Simulation summary

Formula & Space group & System & Functional & Remark & Result & experiment \\
\hline
YSi2TaO8 & #119 & +3% shear strain between [001] and [110] & DFT-PBEsol & - & static dielectric constant 12.6 & - \\
Ba2InVO6 & #123 & - & PET-OMAD-S (machine-learned potential) & - & shear modulus (Hill average) 78.24 GPa; Young's modulus (Hill average) 197.7 GPa; elastic constant C11 253.8 GPa; elastic constant C12 99.24 GPa; elastic constant C13 81.05 GPa; elastic constant C33 226.0 GPa & - \\
Ba2TiNbO6 & #123 & - & DFT-PBEsol & without LO-TO splitting & highest zone-center phonon 598 cm⁻¹ & - \\
WMoS2Se2 & #187 & - & PBE+D3(BJ) & without LO-TO splitting & highest zone-center phonon 455 cm⁻¹ & - \\
TaNbW2O8 & Pm & +2% uniaxial strain along [001] & DFT (r2SCAN) & - & density of states within about 0.4 eV of the Fermi level 0.357 states/eV per atom; energy relative to the unstrained cell 2.714 meV/atom; uniaxial stress, positive in tension 3.974 GPa & - \\
Si3Ge2Sn & #156 & - & DFT-PBEsol & - & volume 23.1 Å³ per atom & - \\
GeSi4C5 & #160 & - & PET-OMAD-S (machine-learned potential) & - & formation energy -0.13 eV per atom & - \\
Mg3B5C & Amm2 & +1.2% biaxial strain in the (010) plane & AM05 & - & density of states within about 0.2 eV of the Fermi level 0.160 states/eV per atom & - \\
Cd3ZnS3Se & R3m & - & PET-OMAD-S (machine-learned potential) & - & bulk modulus 61 GPa & - \\
Cd2MgSeTe2 & #156 & +1% biaxial strain in the (0001) plane & DFT-PBE & - & lattice constant a 4.604 Å; lattice constant c 11.02 Å; density 4.789 g/cm³; mean distance to the nearest neighbour 2.742 Å; shortest distance from Mg to its first shell of neighbours 2.589 Å; longest distance from Mg to its first shell of neighbours 2.815 Å & - \\
rock-salt ZnO & Fm-3m & - & HSE06@PBE & - & computed band gap 2.63 eV & ZnO (wurtzite, P63mc): band gap 3.37 eV (bulk) \\
Pt2Mo-type VNi2 & #71 & +2% uniaxial strain along [100], other dimensions held & DFT-PBEsol & - & lowest optical phonon at the zone centre (negative if imaginary) 185.8 cm⁻¹ & - \\
FeB-type TiSi & Pnma & - & PET-MAD-S 1.6 (machine-learned potential) & - & formation energy -0.80 eV per atom & formation enthalpy -145 kJ/mol, or -0.752 eV/atom (direct reaction calorimetry) \\
CsScCl4 & #137 & +2% biaxial strain in the (001) plane & DFT-PBEsol & - & computed band gap 4.59 eV & - \\
zirconium disulfide & - & 2D form, +4% uniaxial strain along a shortest lattice vector & DFT-PBE & - & energy relative to the unstrained cell 12.84 meV/atom; uniaxial stress, positive in tension 2.589 N/m & - \\
titanium dioxide & #62 & - & DFT-PBEsol & doubtful & hole mass (harmonic mean over directions) 2.432 m_e & TiO2 (anatase, I41/amd): hole mass 0.8 m_e \\